DFT results

crystal; symmetry; system; method; remark; result; observed
Ba₂LaNbO₆; C2/m; uniaxially strained by +1.5% along [010]; DFT-HSE06; -; "computed smallest direct gap 4.705 eV; energy relative to the unstrained cell 1.448 meV/atom; uniaxial stress, positive in tension 2.111 GPa"; -
palmierite-type strontium orthovanadate; -; (10-10) in-plane biaxial strain of +2%, no out-of-plane cell relaxation; DFT-r2SCAN; -; computed smallest direct gap 4.146 eV; unstrained Sr3V2O8 (R-3m): band gap 3.45 eV (powder, 295 K, UV-visible diffuse reflectance)
fcc argon; Fm-3m; -; HSEsol; -; computed smallest direct gap 10.15 eV; band gap 14.2 eV (exciton series limit in absorption and reflection)
Ba₃NiO₄; R-3c; -; DFT-PBEsol; -; volume 17.8 Å³ per atom; -
Ti₃MoAl₂; P-3m1; uniaxially strained by +0.75% along [0001]; DFT-r2SCAN; -; volume 16.0 Å³ per atom; -
HfSn₂O₆; P-31m; -; DFT-r2SCAN; -; energy of formation -2.48 eV per atom; -
Sr₂TaNO₃; Immm; at a pressure of 2 GPa; BEEF-vdW; -; hole mass (harmonic mean over directions) 0.365 m_e; -
InBN₂; R3m; -; DFT-PBEsol; without LO-TO splitting; top optical phonon 1152 cm⁻¹; -
Pd₄Cu₃Ge; I4/mmm; -; DFT-PBEsol; -; volume 13.3 Å³ per atom; -
Ta2Ru2SiGe; Pm; -; MACE-MPA-0 (machine-learned potential); -; bulk modulus 176 GPa; -
KScTe₂; P6₃/mmc; -; SevenNet-0 (machine-learned potential); -; energy of formation -1.30 eV per atom; -
ScZrNi₄Al₂; P-6m2; -; DFT-HSE06; -; "elastic constant C33 197.8 GPa; elastic constant C44 39.93 GPa; Poisson's ratio (Hill average) 0.352; longitudinal speed of sound in a polycrystal 5.753 km/s; transverse speed of sound in a polycrystal 2.748 km/s; elastic Debye temperature 378.1 K"; -